DFT-r2SCAN run on Hf5ZrGa2N2 (Amm2) finished: ρ_calc = 11.62 g/cc, mean nearest-neighbour distance = 2.355 Å, unit-cell parameter a = 8.751 Å, b = 3.350 Å, length of lattice vector c = 11.23 Å, ⟨d⟩ from the Hf site to its 2 NNs = 2.246 Å
mBEEF run on Ba3Lu4O9 (R32), +2% biaxial strain in the (0001) plane, other dimensions held finished: calculated energy gap = 3.86 eV [expt.: unstrained Ba3Lu4O9 (R3): band gap 5.64 eV (powder, diffuse reflectance)]
DFT-PBEsol run on Al7P4As3 (R3m) (remark: without LO-TO splitting) finished: maximum zone-center phonon frequency (no LO-TO splitting) = 461 cm^-1
DFT-r2SCAN run on Na3LiSr2O4 (Cm), -1% biaxial strain in the (100) plane finished: calculated energy gap = 3.52 eV